DFT results

formula & symmetry & system & experiment & theory & remark & result \\
\hline
O$_4$SnZr & Cmmm, orthorhombic & - & - & r2SCAN & - & u$_{rms}$(Zr) along a at 298 K 0.071 Å; square root of the b-axis mean-square displacement of Zr at 298 K 0.061 Å; root-mean-square displacement of zirconium along the c axis at 298 K 0.051 Å; u$_{rms}$(Sn) along a at 298 K 0.055 Å; square root of the b-axis mean-square displacement of Sn at 298 K 0.062 Å; root-mean-square displacement of tin along the c axis at 298 K 0.049 Å \\
BiSe$_2$ & C2/m, monoclinic & - & - & r2SCAN+rVV10 & without LO-TO splitting & ω$_{max}$(Γ) 268 cm^-1 \\
ordered MgTe$_{0.5}$S$_{0.5}$ & I$\bar{4}$2d, tetragonal & - & - & r2SCAN+rVV10 & without LO-TO splitting & ω$_{max}$(Γ) 336 cm^-1 \\
GeMoO$_6$Sn & P4$_2$nm, tetragonal & - & - & r2SCAN & - & centroid of the Sn-projected phonon DOS 210 cm^-1; centroid of the Ge-projected phonon DOS 261 cm^-1; centroid of the Mo-projected phonon DOS 253 cm^-1; centroid of the O-projected phonon DOS 471 cm^-1 \\
PS$_2$Se$_2$Y & P$\bar{1}$, triclinic & at T = 300 K & - & r2SCAN+rVV10 & - & lattice thermal conductivity along the a axis within a single 100 nm grain 2.1 W/(m K); κ$_L$ along b in a single 100 nm grain 1.8 W/(m K); intragranular κ$_{lat}$ along the c axis (grain size 100 nm) 0.58 W/(m K) \\
AuPS$_4$ & P$\bar{1}$, triclinic & - & - & r2SCAN+rVV10 & - & mean on-site interatomic force constant (IFC) for Au 266 N/m; mean on-site interatomic force constant (IFC) for P 381 N/m; mean on-site interatomic force constant (IFC) for S 169 N/m \\
F$_4$LiO$_2$Re & P$\bar{4}$2$_1$m, tetragonal & free holes & - & r2SCAN + spin-orbit coupling & The holes are so heavy that they may hop rather than move in bands, which the calculation assumes & thermopower S with 1e+18 carriers/cm³ at 300 K 862 μV K⁻¹; thermopower S with 1e+19 carriers/cm³ at 300 K 663 μV K⁻¹; thermopower S with 1e+20 carriers/cm³ at 300 K 465 μV K⁻¹; thermopower S with 1e+21 carriers/cm³ at 300 K 264 μV K⁻¹ \\
MnC10O2N8H8 & P-1 & - & - & r2SCAN+rVV10 & - & maximum phonon frequency 3211 cm^-1; maximum ω$_{LO}$(Γ) 3211 cm^-1; average phonon wavenumber 958 cm^-1; Debye temperature from the first moment of the phonon density of states 1837 K; max. phononic bandgap width 717 cm^-1; zero-point vibrational energy (ZPVE) 178.1 meV per atom \\
AuLa$_3$O$_6$ & P2/m, monoclinic & n-type carriers & - & r2SCAN + spin-orbit coupling & - & thermopower S with 1e+18 carriers/cm³ at 900 K -704 μV K⁻¹; thermopower S with 1e+19 carriers/cm³ at 900 K -506 μV K⁻¹; thermopower S with 1e+20 carriers/cm³ at 900 K -309 μV K⁻¹; thermopower S with 1e+21 carriers/cm³ at 900 K -123 μV K⁻¹ \\
GeSbTe$_3$ & R3m, rhombohedral & - & - & PBEsol + spin-orbit coupling & - & plasma frequency 4.8 eV; v$_F$,rms 0.69 ×10⁶ m/s; Allen–Dynes logarithmically averaged phonon energy 7.7 meV; Allen–Dynes root-mean-square phonon frequency ω$_2$ 10 meV; electron-phonon coupling constant λ times mean square phonon energy 62 meV²; phonon energy ħω where cumulative λ(ω) reaches λ/2 8.3 meV \\
NdZnSbO & P4/nmm & electrons & - & HSE06 & - & thermopower S with 1e+18 carriers/cm³ at 300 K -336 μV K⁻¹; thermopower S with 1e+19 carriers/cm³ at 300 K -157 μV K⁻¹; thermopower S with 1e+20 carriers/cm³ at 300 K -46 μV K⁻¹; thermopower S with 1e+21 carriers/cm³ at 300 K -39 μV K⁻¹ \\
HoS$_2$Tl & R$\bar{3}$m, rhombohedral & free holes & - & r2SCAN + spin-orbit coupling & - & thermopower S with 1e+18 carriers/cm³ at 900 K 526 μV K⁻¹; thermopower S with 1e+19 carriers/cm³ at 900 K 330 μV K⁻¹; thermopower S with 1e+20 carriers/cm³ at 900 K 153 μV K⁻¹ \\
RhSiZr & Pnma, orthorhombic & - & - & r2SCAN & - & Δ$_{SC}$ 0.42 meV; relative variation of the superconducting energy gap Δ 39 %; λ$_L$ 81 nm; SC coherence length (ξ) 100 nm; phonon-enhanced Sommerfeld coefficient 6.5 mJ/(K² mol of formula units); spin-summed Fermi-level DOS 0.58 per eV per atom \\
LiAlGe & F-43m & - & - & HSE06 & - & ion-clamped dielectric constant 13.5; refractive index n 3.67; n$_{max}$ − n$_{min}$ 0.000; sub-gap reflectivity R 0.327; electronic polarizability 10.2 Å³ per formula unit \\
AlLuO$_3$ perovskite & - & at T = 600 K & - & r2SCAN & - & a-axis phonon thermal conductivity κ$_{ph}$ 4.9 W/(m K); lattice thermal conductivity along the b axis 5.4 W/(m K); phonon thermal conductivity parallel to c 5.4 W/(m K) \\
ferroelectric Bi$_2$O$_9$SrTa$_2$ & - & at T = 300 K & - & r2SCAN & - & upper cut-off frequency enclosing 50% of the integrated spectral thermal conductivity κ(ω) 117 cm^-1; upper cut-off frequency enclosing 90% of the integrated spectral thermal conductivity κ(ω) 438 cm^-1 \\
Al$_2$O$_5$Si & Pnnm, orthorhombic & - & Debye temperature = 838 K (single crystal, from elastic constants, mean sound speed from measured single-crystal elastic constants) & r2SCAN & - & maximum phonon frequency 1115 cm^-1; average phonon wavenumber 526 cm^-1; Debye temperature from the first moment of the phonon density of states 1008 K; max. phononic bandgap width 26 cm^-1; zero-point vibrational energy (ZPVE) 97.7 meV per atom; mass-specific isochoric heat capacity at 298 K 0.753 kJ/(kg K) \\
Al2SiS & I-42d & holes & - & HSE06 + spin-orbit coupling & - & thermopower S with 1e+18 carriers/cm³ at 600 K 746 μV K⁻¹; thermopower S with 1e+19 carriers/cm³ at 600 K 548 μV K⁻¹; thermopower S with 1e+20 carriers/cm³ at 600 K 354 μV K⁻¹; thermopower S with 1e+21 carriers/cm³ at 600 K 185 μV K⁻¹ \\
BiInTa2O8 & P-1 & - & - & r2SCAN & - & highest longitudinal-optic (LO) polar mode frequency 854 cm^-1 \\
BiO$_3$Y$_3$ & C2/m, monoclinic & - & - & HSE06 + spin-orbit coupling & - & intrinsic σ/τ at 600 K 0.034 ×10¹⁸ per Ω m s; intrinsic σ/τ at 900 K 0.50 ×10¹⁸ per Ω m s \\
double perovskite Ba$_2$InNbO$_6$ & - & n-type carriers & - & HSE06 + spin-orbit coupling & - & thermopower S with 1e+18 carriers/cm³ at 600 K -810 μV K⁻¹; thermopower S with 1e+19 carriers/cm³ at 600 K -612 μV K⁻¹; thermopower S with 1e+20 carriers/cm³ at 600 K -414 μV K⁻¹; thermopower S with 1e+21 carriers/cm³ at 600 K -218 μV K⁻¹ \\
MnHf(AsO4)2 & I-4m2 & - & - & r2SCAN+U & - & mass-specific isochoric heat capacity at 298 K 0.428 kJ/(kg K) \\
Ba$_2$F$_4$MoO$_3$ & Cc, monoclinic & - & - & r2SCAN & signs depend on the cell's orientation & e31 coefficient 0.25 C m⁻²; e32 coefficient -0.03 C m⁻²; e33 coefficient 0.93 C m⁻²; e35 coefficient -0.64 C m⁻² \\
ordered Mg$_{0.75}$Hg$_{0.25}$Se & P$\bar{4}$3m, cubic & - & - & r2SCAN+rVV10 & - & rms vibrational amplitude of magnesium along a single axis at T = 298 K 0.134 Å; rms vibrational amplitude of mercury along a single axis at T = 298 K 0.165 Å; rms vibrational amplitude of selenium along a single axis at T = 298 K 0.127 Å \\
LiErO2 & P21/c & - & - & r2SCAN & - & Fröhlich coupling constant α for electrons 2.01; electron polaron binding energy E$_p$ 146 meV; polaron mass for electrons 0.68 m0; Fröhlich α (holes) 4.45; E$_b$ (hole polaron) 329 meV; average ħω_LO 70 meV \\
GeO$_4$Ti & I$\bar{4}$m2, tetragonal & - & - & r2SCAN & - & ordinary refractive index 2.196; refractive index for polarisation parallel to the c-axis 2.220 \\
CeCrS$_3$ & Pnma, orthorhombic & - & - & r2SCAN+U and PBEsol+U & - & ion-clamped dielectric constant 11.9; ionic contribution to the dielectric constant 10.7; refractive index n 3.45; n$_{max}$ − n$_{min}$ 0.412; sub-gap reflectivity R 0.303; electronic polarizability 18.3 Å³ per formula unit \\
CaF$_7$Nb & P2$_1$/m, monoclinic & n-type carriers & - & HSE06 + spin-orbit coupling & The electrons are so heavy that they may hop rather than move in bands, which the calculation assumes & thermopower S with 1e+18 carriers/cm³ at 900 K -876 μV K⁻¹; thermopower S with 1e+19 carriers/cm³ at 900 K -678 μV K⁻¹; thermopower S with 1e+20 carriers/cm³ at 900 K -479 μV K⁻¹; thermopower S with 1e+21 carriers/cm³ at 900 K -280 μV K⁻¹ \\
AgCrTe$_2$ & R3m, rhombohedral & - & - & r2SCAN+rVV10 & - & centroid of the Ag-projected phonon DOS 73 cm^-1; centroid of the Cr-projected phonon DOS 198 cm^-1; centroid of the Te-projected phonon DOS 113 cm^-1 \\
Ca3ZnAl4O10 & Pca21 & - & - & r2SCAN & - & refractive index for light polarized along the a axis 1.715; n$_b$ 1.720; refractive index for polarisation parallel to the c-axis 1.714 \\
BaGe$_2$Mg$_2$ & I4/mmm, tetragonal & - & - & r2SCAN + spin-orbit coupling & The undoped crystal's own electrons and holes change the coefficient by 10 μV/K or more up to 10²⁰ per cm³ at 300 K, up to 10²¹ at 600 K and up to 10²¹ at 900 K, and the second set's often at heavier doping and lower temperature too. Those values, of which some even have their sign reversed, hang on the overlap, and on giving electrons and holes the same relaxation time. r2SCAN can close a real gap. HSE06 gives these bands no gap & Seebeck coefficient S of the undoped material at 300 K -1 μV K⁻¹; Seebeck coefficient S of the undoped material at 600 K -13 μV K⁻¹; Seebeck coefficient S of the undoped material at 900 K -26 μV K⁻¹ \\
B$_5$Cu$_3$Pt$_9$ & P$\bar{6}$2m, hexagonal & free holes & - & r2SCAN + spin-orbit coupling & The undoped crystal's own electrons and holes change the coefficient by 10 μV/K or more up to 10²¹ per cm³ at 300 K, up to 10²¹ at 600 K and up to 10²¹ at 900 K, and the second set's often at heavier doping and lower temperature too. Those values, of which some even have their sign reversed, hang on the overlap, and on giving electrons and holes the same relaxation time. r2SCAN can close a real gap. HSE06 gives these bands no gap & thermopower S with 1e+18 carriers/cm³ at 900 K -26 μV K⁻¹; thermopower S with 1e+19 carriers/cm³ at 900 K -26 μV K⁻¹; thermopower S with 1e+20 carriers/cm³ at 900 K -26 μV K⁻¹; thermopower S with 1e+21 carriers/cm³ at 900 K -25 μV K⁻¹ \\